DFT results

stannite-type CZGSe, Si atom occupying a Se lattice site, 1 in every 16 substituted / PET-OMAD-S (machine-learned potential) / substitutional energy: 1.9 eV
Zr2NbAu (space group P4/mmm), neutral Au-on-Nb antisite, 32-atom cell / HSE06 / D(E) averaged from about 0.4 eV below to about 0.4 eV above EF: 0.825 states/eV per atom
YCuMo2O8 (space group P-1) / PET-OMat-S (machine-learned potential) / cell volume per atom: 13 A^3/atom; vs lab value: YCuMo2O8 (Pbca): volume 14.91 Å³/atom (diffraction)
Ba2PtAs2 (010) (space group C2/m), 8.5 Å thick film / vdW-DF3-opt1 (remark: doubtful: it includes the strain energy of another functional's geometry) / surface energy per unit area: 0.9 J/m²
Sc2TeSe (space group R3m), S substituting for Te, 1 in 7 / r²SCAN+SOC (remark: doubtful: it includes the strain energy of another functional's geometry) / substitutional energy: -1.0 eV
Mg2CdZnO4 (space group Cmmm) / PBEsol / polycrystalline shear wave velocity: 3.711 km/s / ΘD (elastic): 562.7 K
CuAgSiSSe2 (space group P2_1) / PET-OMAD-S (machine-learned potential) / polycrystalline shear wave velocity: 1.935 km/s / ΘD (elastic): 236.2 K
CsCaAt3 (space group P63/mmc), K substituting for Cs, 1 in 6 / HSE06 / calculated largest eigenvalue gap in the neighborhood of the Fermi level: 3.500 eV / calculated energy gap between occupied and unoccupied states: 3.500 eV
β-magnesium molybdate, Cu atom occupying a Mg lattice site (site 1 of 2), 1 in every 4 substituted / r²SCANh (remark: doubtful) / calculated largest eigenvalue gap in the neighborhood of the Fermi level: 2.466 eV; vs lab value: undoped MgMoO4 (C2/m): band gap 4.97 eV (single crystal, optical absorption edge)
ScInCrO6 (space group Fmm2) / HSE06 / calculated band gap: 3.0 eV
La2Pd2In (space group P4/mbm) / vdW-DF / D(E) averaged from about 0.4 eV below to about 0.4 eV above EF: 0.679 states/eV per atom
Ti5Ga2Sn (space group Fmmm) / r2SCAN / cell parameter a: 9.708 Å / lattice constant b: 9.746 Å / lattice constant c: 11.61 Å
Mg14SiSb (space group P-6m2) / optB88-vdW / D(E) averaged from about 0.4 eV below to about 0.4 eV above EF: 0.331 states/eV per atom
Y3Pd2Zn (10-10) (space group P-3m1), 4.3 Å thick film / HSE06 / work function: 3.0 eV
Cu2GeSSe2 (space group Cm) / rMS-RPBEl / D(E) averaged from about 0.4 eV below to about 0.4 eV above EF: 0.221 states/eV per atom
ScZr3Ru4 (space group R-3m), Nb atom occupying a Sc lattice site, 1 in every 4 substituted / r2SCAN / D(E) averaged from about 0.4 eV below to about 0.4 eV above EF: 0.273 states/eV per atom
Cd2Zn4S3Se3 (space group Pmm2) / r2SCAN / cell parameter a: 3.998 Å / lattice constant b: 4.013 Å / lattice constant c: 17.19 Å
BaIrCu (100) (space group C2/m), 10.6 Å thick film / r²SCAN+SOC (remark: doubtful: it includes the strain energy of another functional's geometry) / surface energy per unit area: 0.6 J/m²
Pt5InGe (space group P4/mmm), Ir substituting for Pt (12-fold site), 1 in 20 / HSE06 / D(E) averaged from about 0.4 eV below to about 0.4 eV above EF: 0.389 states/eV per atom
ScGe2BiSe5 (space group P3m1), Ag atom occupying a Ge lattice site (site 2 of 2), 1 in every 8 substituted / LDA / D(E) averaged from about 0.4 eV below to about 0.4 eV above EF: 0.167 states/eV per atom
La5Ir2O12 (space group C2/m), Mn atom occupying an Ir lattice site, 1 in every 4 substituted / HSE06 / D(E) averaged from about 0.4 eV below to about 0.4 eV above EF: 0.006 states/eV per atom / net spin magnetic moment per cell: 2 μB / largest atomic spin magnetic moment: 2.792 μB
HfTiS3Se (space group Pm) / PBEsol / D(E) averaged from about 0.4 eV below to about 0.4 eV above EF: 0.191 states/eV per atom
Ga2AlAsSb2 (space group Pm), Sn substituting for Ga (site 3 of 4), 1 in 8 / HSE06 (remark: doubtful: it includes the strain energy of another functional's geometry) / substitutional energy: 1.3 eV
Pd8InAl2 (space group P-1) / rev-vdW-DF2 / D(E) averaged from about 0.4 eV below to about 0.4 eV above EF: 0.410 states/eV per atom
NbPd, slab model of the (100) surface, ca. 9 Å thick, in the ordered crystal's own setting, outermost Nb sites occupied by V / PBEsol / work function: 4.4 eV
LiHAlPO5 (space group P-1), neutral Al vacancy (site 1 of 2), cell size N_atoms = 36 / PBEsol / net spin magnetic moment per cell: 3 μB
Cd2SnSi2O8 (space group C2/m), neutral native O interstitial, relative to the pure elements, supercell of 26 atoms / SevenNet-l3i5 (machine-learned potential) / defect formation enthalpy ΔHf: 1.3 eV
TiRuBi2O8 (space group Amm2) / r2SCAN / mean interatomic distance between titanium and its 6 nearest neighbouring atoms: 1.951 Å
dinickel germanide (space group P6_3/mmc), Al atom occupying a Ni lattice site (14-fold site), 25% Al-doped / PBEsol / D(E) averaged from about 0.4 eV below to about 0.4 eV above EF: 0.367 states/eV per atom
thallium chloroplatinate (111) (space group Fm-3m), 16.8 Å thick film / HSE12s / CBM depth below vacuum: 4.6 eV
L12 Pd3Sn, Rh atom occupying a Pd lattice site, 1 in every 24 substituted / HSE06 (remark: doubtful: it includes the strain energy of another functional's geometry) / substitutional energy: 0.7 eV
Zr3RuLi2 (space group P4/mmm) / PBEsol / incompressibility: 83 GPa